Simulation summary

- Heusler Ni2ZrAl, r²SCAN geometry: GGA-PBEsol (remark: the lattice has imaginary phonons at 295 K in one or more functionals) average Fermi velocity 3.85 ×10⁵ m/s
- fcc Ir Σ9 (221)[1-10] symmetrical tilt grain boundary containing Si, interstitial segregant, 1.13 atoms/nm² of boundary: LAK + Landauer transport (remark: the same calculation in r2SCAN missed its lab check on pure metals' clean boundaries; may not be converged) solute-induced increase in specific grain boundary resistance 0.036 fΩ m², resistance–area product (RA) 0.710 fΩ m², mean electron reflection probability 57.8 %, Landauer conductance per unit area 0.8135 ×10¹⁵ S/m²
- bare bixbyite Y2O3(111), reaction YCl3(TMEDA)* + 3 H* (on O) → Y vacancy holding 3 H + YCl3(TMEDA)(g) (TMEDA = tetramethylethylenediamine) at a top Y atom (originally bonded to 5 O), 1.94 nm² cell: RPBE//r2SCAN+rVV10 (remark: not checked against measurements; a state may be metastable) energy cost of releasing the etch product from the surface into the gas phase 2.27 eV
- WO2Cl2 adsorbed on the clean Cu(111) surface, coverage 1.14 per nm², reacted: split into WO2Cl (on Cu) and Cl (on Cu), 1 W-Cl bond opened: rev-vdW-DF2 (remark: the same calculation in r2SCAN+rVV10 missed its lab check; other products may be lower) reactive adsorption energy relative to the gas-phase molecule (negative = exothermic) -1.29 eV
- bixbyite In2O3, defect pair of a tungsten-on-indium substitution and an oxygen self-interstitial, charge +1, on the In site with 6 O at 2.13 to 2.23 Å, atom: W with 7 O at 1.84 to 2.30 Å, part of the defect: HSE06 ΔSCF on r2SCAN geometries (remark: such values missed their lab check, which had only other elements) W 4f core-level shift with respect to W_In in the +3 charge state -0.94 eV
- amorphous In-Ga-Zn oxide (In:Ga:Zn = 4:1:1), O atom (neighbours In at 2.14 Å (which has 5 O), In at 2.18 Å (5 O), In at 2.22 Å (4 O), In at 2.23 Å (5 O); 2.48 Å from the defect) at an O vacancy (charge 0; the missing O was bonded to 3 In; nearest metals In at 1.5 Å, In at 1.9 Å, In at 2.9 Å, In at 3.5 Å and In at 3.7 Å): r²SCAN (remark: not checked against measurements; a learned potential made the glass; the structure isn't a minimum in HSE06; with the core hole its sign may differ) O 1s BE shift (initial state only) vs. mean O BE of the defect-free film 0.39 eV, initial-state oxygen 1s core-electron binding energy minus that of the same atom without the defect 0.24 eV
- gaseous Mo(C2H4)(CO)2⁻, doublet, anion of: dicarbonyl(ethylene)molybdenum: B2GP-PLYP-D3(BJ)//ωB97X-D3(BJ) ΔE_elec (quartet − doublet) 0.54 eV
- amorphous oxide with a metal composition of In:Ga:Zn = 1:1:4, O atom (bonded to 3 In and 1 Zn; 3.46 Å from the defect) at interstitial H (charge -1; as H on metal; nearest metals Zn at 1.6 Å, Zn at 1.8 Å, In at 2.9 Å, Zn at 3.0 Å and In at 3.3 Å): LAK on r2SCAN geometries (remark: such values missed their lab check; a learned potential made the glass; usually not the lowest form at this charge) ¹⁷O quadrupole coupling constant (C_Q) -2.22 MHz
- amorphous SiO2 with 4.1 OH per nm², N atom (in a molecule with no bond to the surface; bonded to 3 C; accepting an H bond from O) of intact adsorbed NMe3, coverage 0.69 per nm²: r2SCAN ΔSCF on r2SCAN+rVV10 geometries (remark: not checked against measurements; one small patch, and a learned potential made the glass; the surface is metastable, as it has a lower form; at best metastable, as a reacted form is lower) core-level N 1s binding-energy shift (relative to N bonded to 3 C in gaseous NMe3) 1.15 eV, initial-state part of the N 1s shift (relative to N bonded to 3 C in gaseous NMe3) 1.97 eV, final-state (screening) part of the N 1s shift (relative to N bonded to 3 C in gaseous NMe3) -0.82 eV
- gaseous BH(NH3), name: amminehydridoboron: PBE0-D3(BJ)//ωB97X-D3(BJ) (remark: a ground state's spin is unsure) singlet–triplet splitting ΔEST (triplet minus singlet, no ZPE) -0.04 eV
- reaction AlH(CH3)2* + TiBr4* → AlH(CH3)2Br* + TiBr3* on the Al-terminated Al3Ti(110) surface: r2SCAN+rVV10//rev-vdW-DF2 (remark: this method puts whole depositions too far uphill; may include the slab's own magnetism; the program warned about an electronic state) reaction energy relative to isolated adsorbed species, without coadsorbate interactions 0.08 eV
- Al diffusion along the coincidence interface of Cu(111) with β-Si3N4(0001), 9:1 surface unit cells, twist angle 0°, in-plane strain in Si3N4 of -0.3% and -0.3%: r²SCAN (remark: this method missed its lab check; an idealized interface) Em of the substitutional Al–Cu vacancy pair along [-101] 1.27 eV, Em of the substitutional Al–Cu vacancy pair along [1-21] 1.27 eV, activation energy for migration of the Al interstitial or interstitialcy along [-101] 2.07 eV, activation energy for migration of the Al interstitial or interstitialcy along [1-21] 2.07 eV
- substrate-free film of 8 cation planes cut parallel to (100) from a halite-type MgO crystal (Fm-3m), 2×2 cell, with 1 × (O replaced by 2 Cl) on each face per 35 Å² cell: one-shot HSE06 on r2SCAN+rVV10 orbitals and geometries (remark: not checked against measurements) surface energy (mean of both faces, relative to the crystal and free HCl and H2O at 0 K) 0.85 J/m^2, energy relative to the bulk rock salt (Fm-3m) phase and free HCl and H2O at 0 K 115.9 meV per cation, energy of the exchange reaction between the bare film and HCl, evolving H2O, per O replaced by 2 Cl (negative if exothermic) -0.290 eV, ionisation potential shift relative to the clean slab (measured from the bulk valence band maximum, averaged over the two faces) 3.15 eV
- diamond cubic Si in Fd-3m, Cr on Si's site, charge -1, spin 3/2, about C3v symmetry, nucleus: Cr with 4 Si at 2.43 Å, part of the defect and with the most spin: r2SCAN on HSE06 geometries (remark: not checked against measurements) ⁵³Cr quadrupolar coupling constant CQ 30.8 MHz
- SiH3(NMe2) adsorbed on TiN(111), with a full layer of NH in the places of the next N, coverage 1.08 per nm², intact: r2SCAN+rVV10 (remark: an idealized termination) Bader net charge on the adsorbed molecule or its fragments 0.02 e, adsorption-induced work function change -0.08 eV
- gas-phase ion-pair formation e⁻ + TiCpF → TiF⁺ + Cp⁻ + e⁻: ωB97M-V//ωB97X-D3(BJ) (remark: not checked against measurements; unsure, as CCSD(T) disagrees) thermodynamic threshold (T = 0 K) 9.44 eV
- TaPt2 in Cmcm, #63, lattice constants ordered c < b < a: r²SCAN length of lattice vector a 8.435 Å, length of lattice vector b 4.811 Å, cell length c 4.770 Å; vs experimental value: a = 8.403, b = 4.785, c = 4.744 Å (diffraction, on the paper's own axes)
- RuAl in Pm-3m, #221, vacancy-mediated platinum diffusion, substituting for Al, as a complex with a vacant Al site: PBEsol on r2SCAN geometries (remark: the same calculation in r2SCAN missed its lab check; a lower, disordered structure isn't counted; a structure wasn't relaxed in its final electronic state; an upper bound; the vacancy wasn't relaxed in its final electronic state) activation energy of diffusion at a fixed vacancy concentration 3.08 eV
- reaction Ru(dmbd)* + O* → Ru(CH3C(CH)C(CH2)CH3)* + OH* on Ru(0001), dmbd: 2,3-dimethylbutadiene: optB88-vdW//rev-vdW-DF2 (remark: the same calculation in rev-vdW-DF2 missed its lab check) activation barrier with respect to the separately adsorbed reactants 1.74 eV
- clean Mo(110), ordered monolayer of the carboxylic acid C12H24O3 (R-COOH → RCOO* + ½ H2, R = 11-hydroxyundecyl), 4.77 molecules/nm², 1 per cell: rev-vdW-DF2 (remark: this kind of calculation missed its lab check; a carboxylate has bent over, and binds through its carbon too) adlayer thickness from the outermost atom of the uncoated surface to that of the adsorbates, disregarding hydrogen 14.4 Å
- amorphous In-Ga oxide (In:Ga = 1:5), O atom (bonded to 3 Ga; 2.61 Å from the defect) at interstitial H (charge -1; as H on metal; nearest metals Ga at 1.5 Å, Ga at 2.5 Å, In at 2.5 Å, Ga at 3.0 Å and Ga at 3.2 Å): HSE06 on r2SCAN geometries (remark: such values missed their lab check; a learned potential made the glass; usually not the lowest form at this charge; includes a lasting rearrangement of the glass) ¹⁷O quadrupole coupling constant (C_Q) 6.81 MHz
- β-Si3N4(0001) surface terminated with 6.0 Si-H and 6.0 NH groups per nm², reaction Si-H* + RuO4 → Si-(RuO4·H)*, cell footprint 1.50 nm²: HSE06-D3(BJ)//r2SCAN+rVV10 (remark: r2SCAN+rVV10 missed its lab check on barriers; an electron probably moves on adsorption) surface reaction barrier starting from the adsorbed state 0.27 eV
- La-doped wurtzite Al0.75Sc0.25N with La on 4.17% of cation sites, zero stress, single Al34Sc12La2N48 SQS, lowest-energy unconstrained switching path found, 48 f.u. reversed: r2SCAN+rVV10 V/N_cation at the transition state 23.63 Å^3, c/a at the transition state 1.576, calculated band gap (at the transition state) 3.16 eV
- H2O adsorbed on bare 4H-SiC(11-20), coverage 0.93 per nm², intact: HSE06-D3//r2SCAN+rVV10 (remark: the same calculation in r2SCAN+rVV10 missed its lab check; the search probably missed a loosely bound state; at best metastable, as a reacted form is lower in r2SCAN+rVV10) E_ads (negative for stable adsorption) 2.07 eV